DFT (PBEsol) gives Zn2SnSe4 [#82] (P = 3 GPa) a volume per atom of 23 Å^3/atom. optB88-vdW predicts that HfPt3S8 [#164] (-3% equibiaxial strain in (0001)) has a calculated Eg^dir of 1.120 eV. GFN1-xTB (tight binding) gives rock-salt InP [Fm-3m] (+1% biaxial strain in the (110) plane) a volume per atom of 20 Å^3/atom. When unstrained InP (F-43m) is measured, the volume is 25.03 Å³/atom (diffraction). PET-MAD-S 1.6 (machine-learned potential) predicts that MgHf4InN2 [P-6m2] has a formation energy from the elements of -1.0 eV atom⁻¹.